{"formula": "ordered Na0.5Li0.5NbO3", "sg": "R3, rhombohedral", "case": "V_{O} (q = 0) (3-fold site), 40-atom host supercell", "xc": "HSE", "computed largest eigenvalue gap in the neighborhood of the Fermi level [eV]": 3.726, "computed ε(lowest unoccupied) − ε(highest occupied) [eV]": 0.584}
{"formula": "rutile-type silicon(IV) oxide", "case": "(001) face, thickness t = 5.4 Å", "measured": "SiO2 (amorphous): electron affinity = 0.9 eV (298 K)", "xc": "GGA-PBE", "conduction band minimum below the vacuum level [eV]": 3.69}
{"formula": "AgHgAsS3", "sg": "Cc, monoclinic", "measured": "a = 6.643, c = 7.732 Å (X-ray diffraction, on the paper's own axes)", "xc": "r²SCAN", "a-axis lattice constant [angstrom]": 6.701, "b [angstrom]": 11.34, "lattice parameter c [angstrom]": 7.846}
{"formula": "MgGeN2", "sg": "R3m", "case": "(11-20) surface, 9.6 Å film", "measured": "MgGeN2 (Pna21): band gap = 4.28 eV (film, optical transmittance)", "xc": "r²SCAN+D3(BJ)", "computed electronic band gap [eV]": 1.10}
{"formula": "MoP", "sg": "P-6m2", "case": "(11-20) surface, 8.0 Å film", "xc": "vdW-DF-C09", "electronic DOS in a window of about ±0.2 eV centered on the Fermi energy [states/eV per atom]": 0.893}
{"formula": "CsNC", "sg": "Amm2, orthorhombic", "measured": "CsNC (Pm-3m): formation enthalpy = -27 kcal/mol (298 K)", "xc": "GGA-PBEsol", "ΔE_f [eV/atom]": -0.22}
{"formula": "wurtzite ZnSe", "sg": "P63mc", "measured": "volume = 22.39 Å³/atom (diffraction)", "xc": "Stillinger-Weber (force field)", "cell volume per atom [Å3/atom]": 22.8}
{"formula": "B1 yttrium monobismuthide", "xc": "AM05", "electronic DOS in a window of about ±0.4 eV centered on the Fermi energy [states/eV per atom]": 0.165}
{"formula": "CuPt-ordered GaAs0.5Sb0.5", "case": "As_{i} (q = 0), 28-atom supercell, elemental reference states", "xc": "PET-MAD-S 1.6 (machine-learned potential)", "formation energy E_f [eV]": 2.73}
{"formula": "ordered Ge0.5Si0.5SSe", "sg": "C2, monoclinic", "case": "S_{Se} (q = 0), 30-atom host supercell", "xc": "LDA", "computed largest eigenvalue gap in the neighborhood of the Fermi level [eV]": 1.465, "computed ε(lowest unoccupied) − ε(highest occupied) [eV]": 1.465}
{"formula": "graphite (C)", "sg": "P63/mmc", "case": "neutral C vacancy (site 2 of 2), under +3% of biaxial strain in the (0001) plane, 48-atom cell, from the pure elements", "xc": "LCBOP (force field)", "remark": "doubtful: it includes the strain energy of another functional's geometry", "formation energy E_f [eV]": 7.10}
{"formula": "intermetallic Ru3Ga4", "sg": "C2/m, monoclinic", "case": "(001) face, thickness t = 14.3 Å", "xc": "GGA-PBEsol", "mean nearest-neighbour (NN) spacing [angstrom]": 2.488, "geometric slab thickness excluding atomic radii [angstrom]": 12.64, "closest atom–atom distance [angstrom]": 2.431}
{"formula": "tetragonal LaC2", "sg": "I4/mmm", "xc": "GGA-PBEsol", "electronic DOS in a window of about ±0.2 eV centered on the Fermi energy [states/eV per atom]": 0.335, "Fermi velocity averaged over the Fermi surface [10⁵ m/s]": 7.360}
{"formula": "ordered TiGe0.5Si1.5", "sg": "C2, monoclinic", "case": "(100) face, thickness t = 6.3 Å", "xc": "LDA", "work function Φ [eV]": 4.45}
{"formula": "intermetallic RuIr", "sg": "P-3m1, trigonal", "case": "(0001) face, thickness t = 8.6 Å", "xc": "GGA-PBE", "remark": "doubtful: it includes the strain energy of another functional's geometry", "surface energy γ [J/m²]": 2.17}
{"formula": "Mg2TiGeO6", "sg": "R3, rhombohedral", "case": "Ga_{Ti}, sublattice concentration 1/4", "xc": "PBE+U", "total spin moment m_s of the cell [μ_B]": 1, "maximum local spin moment [μ_B]": 0.091}